Computed values

Crystal  Symmetry  Case  Method  Remark  Result  observed
rock-salt LaSe  Fm-3m  -  PET-OMat-S (machine-learned potential)  without LO-TO splitting  ω_max(Γ) 175 cm⁻¹  -
Ga2BP3  P3m1  -  hybrid DFT (HSE06)  -  computed energy band gap 1.6 eV  -
trigonal HgCdS2  P3m1  -  DFT-PBEsol  -  Voigt–Reuss–Hill shear modulus 16.46 GPa; polycrystalline Young's modulus (Hill) 45.29 GPa; elastic tensor component C11 84.75 GPa; elastic tensor component C12 52.95 GPa; elastic tensor component C13 44.33 GPa  -
tetragonal Al2AsSb  P-4m2  -  DFT-PBEsol  -  average volume per atom 26 Å3/atom  -
NbAlN2  P3m1  on the lattice of WAlN2  TPSS  -  density of states within about 0.2 eV of the Fermi energy 0.515 states/eV per atom; average Fermi velocity 2.421 10⁵ m/s  -
α-germanium(II) telluride  -  -  DFT-PBEsol  -  computed smallest valence-to-conduction band gap at the same k-point 0.459 eV  -
zinc blende cadmium(II) sulfide  -  external pressure of 0.5 GPa  DFT-PBE  -  computed smallest valence-to-conduction band gap at the same k-point 1.180 eV  CdS (sphalerite, F-43m) at ambient pressure: band gap = 2.42 eV (298 K)
zinc blende cadmium(II) telluride  -  external pressure of 6 GPa  DFT-PBEsol  -  average volume per atom 31 Å3/atom  CdTe (F-43m) at ambient pressure: volume = 34.01 Å³/atom (diffraction)
trigonal Al2LaGe2  P-3m1  -1% [0001] uniaxial strain  AM05  -  average volume per atom 22 Å3/atom  unstrained Al2LaGe2 (P-3m1): volume = 22.43 Å³/atom (diffraction)
tetragonal Ru2GeSi  P4/mmm  -  DFT-PBEsol  -  resistivity ρ at 300 K 5 μΩ·cm  -
hcp Mg  P63/mmc  +4.5% biaxial strain in the (10-10) plane  DFT-PBEsol  -  lattice parameter c 5.370 Å; density ρ 1.704 g/cc; average nearest-neighbor distance ⟨dNN⟩ 3.130 Å; shortest bond length from Mg to its first coordination sphere 3.130 Å; maximum first-shell Mg–neighbour separation r_max 3.325 Å; lattice strain Δd/d0 of the (10-10) planes -3.736 %  unstrained Mg (HCP, P63/mmc): density = 1.74 g/cm³ (298 K); unstrained Mg (hexagonal, P63/mmc): a = 3.203, c = 5.199 Å
hcp lutecium  -  +3% (0001) biaxial strain, out-of-plane dimension fixed  DFT-PBEsol  -  resistivity–mean free path product in the basal plane 14.37 10⁻¹⁶ Ω m²; out-of-plane (c-axis) ρλ product 6.095 10⁻¹⁶ Ω m²; E(ε) − E(0) 18.47 meV/atom; average in-plane normal stress (+ tensile, − compressive) 3.431 GPa  -
tetragonal VTi3CN3  P4mm  -  r2SCAN+SOC  -  density of states within about 0.2 eV of the Fermi energy 0.480 states/eV per atom  -
aurostibite (gold diantimonide)  -  -  PET-OMAD-S (machine-learned potential)  -  polycrystalline longitudinal sound velocity 3.400 km s⁻¹; polycrystalline transverse sound velocity 1.567 km s⁻¹; Debye characteristic temperature from elastic data 180.3 K  Debye temperature = 152 K (from 197Au recoil-free fraction, Mössbauer recoil-free fraction)
tetragonal NbTaP2  P4/mmm  -  DFT-PBE  -  density of states within about 0.2 eV of the Fermi energy 0.707 states/eV per atom  -
hexagonal ScMg3B8  P6/mmm  -  DFT-PBEsol  -  density ρ 2.963 g/cc; average nearest-neighbor distance ⟨dNN⟩ 2.001 Å; unit-cell parameter a 6.148 Å; lattice parameter c 3.499 Å; mean Mg–neighbor distance (12 nearest neighbors) 2.488 Å; mean Sc–neighbor distance (12 nearest neighbors) 2.505 Å  -
CaMg2  P6/mmm  -  r2SCAN+SOC  -  density of states within about 0.4 eV of the Fermi energy 0.670 states/eV per atom  -
Y2C electride  R-3m  -  PW91  -  density of states within about 0.2 eV of the Fermi energy 0.929 states/eV per atom; average Fermi velocity 2.160 10⁵ m/s  -
cubic hafnium monoboride (HfB)  Fm-3m  cell parameters taken from HfC  DFT-PBEsol  -  average nearest-neighbor distance ⟨dNN⟩ 2.305 Å; B-site bond length averaged over the 6 nearest neighbours 2.305 Å  -
rock salt rubidium fluoride  -  -  DFT-PBE  -  K0 25 GPa  bulk modulus = 26.2 GPa (rocksalt, 293 K)
rock-salt SrTe  Fm-3m  at 2 GPa  DFT-PBEsol  -  elastic tensor component C44 14.58 GPa; Poisson's ratio (Voigt–Reuss–Hill average) 0.269; polycrystalline longitudinal sound velocity 3.830 km s⁻¹; polycrystalline transverse sound velocity 2.154 km s⁻¹; Debye characteristic temperature from elastic data 219.9 K  -
fcc palladium  -  -  DFT (r2SCAN)  -  λ 0.393; average distance an electron travels between collisions at 300 K 7.833 nm  -
AlSb  F-43m  -  DFT-PBEsol  -  K0 54 GPa  bulk modulus = 59.4 GPa (300 K)
cubic metallic silver (Ag)  Fm-3m  -  DFT-PBE  -  density of states within about 0.2 eV of the Fermi energy 0.271 states/eV per atom; average Fermi velocity 14.12 10⁵ m/s  -
cubic boron nitride  -  external pressure of 6 GPa  GFN1-xTB (tight binding)  -  harmonic average of the effective mass of holes over crystal directions 0.740 m₀  -
cubic aluminium arsenide  -  -0.5% [111] uniaxial strain  GW (G0W0@PBE)  -  computed energy band gap 2.0 eV  unstrained AlAs (zincblende, F-43m): band gap = 2.15 eV (300 K, indirect)
cristobalite-type boron arsenate  -  external pressure of 5 GPa  DFT-PBEsol  doubtful  harmonic average of the effective mass of holes over crystal directions 2.936 m₀  -
tetragonal Zr2TiN3  I4/mmm  -  PW91  -  density of states within about 0.2 eV of the Fermi energy 0.380 states/eV per atom  -
tetragonal TiSiC2  P-4m2  (110) biaxial strain, ε = +2%  DFT-PBEsol  -  unit-cell parameter a 3.161 Å; lattice parameter c 4.698 Å; density ρ 3.540 g/cc; average nearest-neighbor distance ⟨dNN⟩ 1.942 Å; shortest bond length from Si to its first coordination sphere 1.914 Å; maximum first-shell Si–neighbour separation r_max 1.914 Å  -
alpha-dilithium oxide  -  -  HSE06@PBE  -  computed energy band gap 6.7 eV  band gap = 8.0 eV
2H-carborundum  P6_3mc  external pressure of 1.5 GPa  GFN1-xTB (tight binding)  -  minimum optical phonon frequency ω_min at the Γ point (imaginary modes negative) 232.3 cm⁻¹  -
tetragonal SrBaCl4  P4/mmm  -  DFT-PBEsol  -  polycrystalline longitudinal sound velocity 3.963 km s⁻¹; polycrystalline transverse sound velocity 1.995 km s⁻¹; Debye characteristic temperature from elastic data 215.6 K  -